compound	space group	case	functional	remark	result	expt.
monoclinic YInGaAlN<sub>4</sub>	Cm	-	PBE+SOC	-	electron effective mass 0.19 m₀	-
CoRuGeSi	P4mm	-	PBEsol	-	electronic DOS in a window of about ±0.2 eV centered on the Fermi energy 0.714 states/eV per atom; mean Fermi speed 2.398 10⁵ m/s	-
hexagonal ordered Sc<sub>0.5</sub>Al<sub>0.5</sub>N	P-6m2	(11-20)-oriented surface, 5.2 Å thick layer	HSE06	-	conduction band minimum below the vacuum level 2.18 eV	-
L12 MnPt<sub>3</sub>	-	(111)-oriented surface, 11.2 Å thick layer	PBEsol	-	work function 5.33 eV	-
orthorhombic PtSi	Pnma	(100) surface, 11.3 Å film	RPBE	doubtful: it includes the strain energy of another functional's geometry	E<sub>surf</sub> 1.37 J m-2	-
CdZnO2	P3m1	Y substituting for Zn, 1 in 9	PBE	-	calculated E<sub>LUMO</sub> − E<sub>HOMO</sub> 0.000 eV	-
monoclinic ordered HfS<sub>0.5</sub>Se<sub>1.5</sub>	C2/m	nanosheet, 2-layer stack	optB88-vdW	-	conduction band minimum below the vacuum level 5.27 eV	-
Ge3Si3N8	R-3m	-	PBEsol	-	formation energy -0.69 eV/atom	-
orthorhombic KAuS	Cmcm	-	r²SCAN+D4	-	calculated band gap E<sub>g</sub> 2.43 eV	-
VPBr	P63mc	sheet, 2 layers	PBE+D3(BJ)	doubtful	work function 5.25 eV	-
cotunnite HfO2	Pnma	-	SevenNet-0 (machine-learned potential)	-	average volume per atom 10.1 Å^3/atom	HfO2 (P21/c): volume 11.53 Å³/atom (diffraction)
tetragonal GaBi	P4/nmm	(001)-oriented surface, 9.4 Å thick layer	PBE	doubtful: it includes the strain energy of another functional's geometry	E<sub>surf</sub> 0.12 J m-2	-
Pb₃SSeTe(112̄0) slab	P3m1, #156	d_slab = 8.9 Å	r²SCAN	-	ionisation energy 4.98 eV	-
rhombohedral SbBr<sub>3</sub>	R-3	-	r²SCAN+D3(BJ)	-	a 7.172 Å; lattice constant c 19.16 Å	-
rhombohedral BiSbSTe<sub>2</sub>	R3m	-	MACE-MPA-0+D3(BJ) (machine-learned potential)	-	K<sub>0</sub> 39 GPa	-
B19 TiPt	Pmma	(100) surface, 13.7 Å film	r²SCAN	doubtful: it includes the strain energy of another functional's geometry	E<sub>surf</sub> 1.94 J m-2	-
rutile VO<sub>2</sub>	P4<sub>2</sub>/mnm	(001)-oriented surface, 4.3 Å thick layer	PET-OMat-S (machine-learned potential)	-	E<sub>surf</sub> 1.67 J m-2	-
orthorhombic ordered GeS<sub>0.5</sub>Se<sub>0.5</sub>	Pmc2<sub>1</sub>	-	LDA	-	calculated band gap E<sub>g</sub> 0.99 eV	GeS0.5Se0.5 (alloy, Pnma): band gap 1.38 eV (polarised absorption and photoreflectance)
K2NiF4-type Sr<sub>2</sub>CrO<sub>4</sub>	-	-	PBE	-	net magnetization 0.28 μB/atom	-
hexagonal RhNi	P-6m2	-	PBEsol	-	electronic DOS in a window of about ±0.4 eV centered on the Fermi energy 1.538 states/eV per atom; spin polarization ratio near the Fermi energy -26.09 %; max. atomic spin moment m<sub>s</sub> 0.839 μ_B	-
cubic FeCoMn<sub>2</sub>	F-43m	(110)-oriented surface, 4.0 Å thick layer	PBE	doubtful	electronic DOS in a window of about ±0.2 eV centered on the Fermi energy 0.746 states/eV per atom; spin polarization ratio near the Fermi energy -11.12 %	-
SnGe2	P3m1	neutral Sn vacancy (site 2 of 2), 24-atom cell, Ge-rich	PBE	doubtful: it includes the strain energy of another functional's geometry	ΔE<sub>f</sub> 1.50 eV	-
tetragonal Ti<sub>2</sub>HfCN<sub>2</sub>	I4/mmm	(110)-oriented surface, 6.6 Å thick layer	PBE	-	E<sub>surf</sub> 1.21 J m-2	-
HfZrSiGeO8	Pm	-	MACE-MPA-0 (machine-learned potential)	-	shear modulus (VRH average) 54.61 GPa; aggregate Young's modulus Y (VRH) 142.4 GPa; highest Gamma-point phonon wavenumber of the calculated cell 883.8 cm-1; enthalpy of mixing ΔH<sub>mix</sub> from the Pm end members HfZrSi<sub>2</sub>O<sub>8</sub> and HfZrGe<sub>2</sub>O<sub>8</sub> 12.66 meV per atom; Voigt-Reuss-Hill Poisson ratio ν<sub>VRH</sub> 0.304; polycrystalline P-wave velocity 5.656 km/s	-
monoclinic PdNiGeSi	P2<sub>1</sub>/m	-	PBEsol	-	smallest interatomic separation 2.263 Å	-
tetragonal NaAlSi	P4/nmm	neutral Si-site vacancy (V<sub>Si</sub>), +0.75% biaxial strain in the (001) plane, 24-atom supercell	PBEsol	-	average nearest-neighbor outward relaxation at the defect site -0.038 Å; maximum change in position of a host atom 0.054 Å	-
monoclinic ordered YTa<sub>0.5</sub>Nb<sub>0.5</sub>O<sub>4</sub>	C2	N-for-O substitution (N<sub>O</sub>) (site 2 of 4), dopant: N, 6.25%	PBEsol	-	total magnetization of the cell 1 μ_B; max. atomic spin moment m<sub>s</sub> 0.239 μ_B	-
diamond (C)	-	N substitutional (N<sub>C</sub>), dopant: N, 6.25%	r²SCAN	-	calculated maximum gap around the Fermi energy 2.597 eV; calculated E<sub>LUMO</sub> − E<sub>HOMO</sub> 0.000 eV	undoped C (diamond, Fd-3m): band gap 5.47 eV (300 K)
triclinic ordered Si<sub>2.25</sub>Ge<sub>0.75</sub>N<sub>4</sub>	P1	neutral N-site vacancy (V<sub>N</sub>) (site 8 of 16), vs. pure elements, 28 atoms/cell	MACE-MPA-0 (machine-learned potential)	-	ΔE<sub>f</sub> 4.58 eV	-
Na3OBr	Pm-3m	S substituting for Br, 1 in 8	HSE06	-	calculated maximum gap around the Fermi energy 2.844 eV; calculated E<sub>LUMO</sub> − E<sub>HOMO</sub> 0.325 eV; total magnetization of the cell 1 μ_B; max. atomic spin moment m<sub>s</sub> 0.210 μ_B	-
trigonal InAuSb<sub>2</sub>	P3m1	(11-20)-oriented surface, 4.3 Å thick layer	PET-OMat-S (machine-learned potential)	-	E<sub>surf</sub> 0.30 J m-2	-
cubic Co<sub>4</sub>AlFe<sub>3</sub>	Im-3m	-	PET-OMat-S (machine-learned potential)	-	average volume per atom 11.6 Å^3/atom	-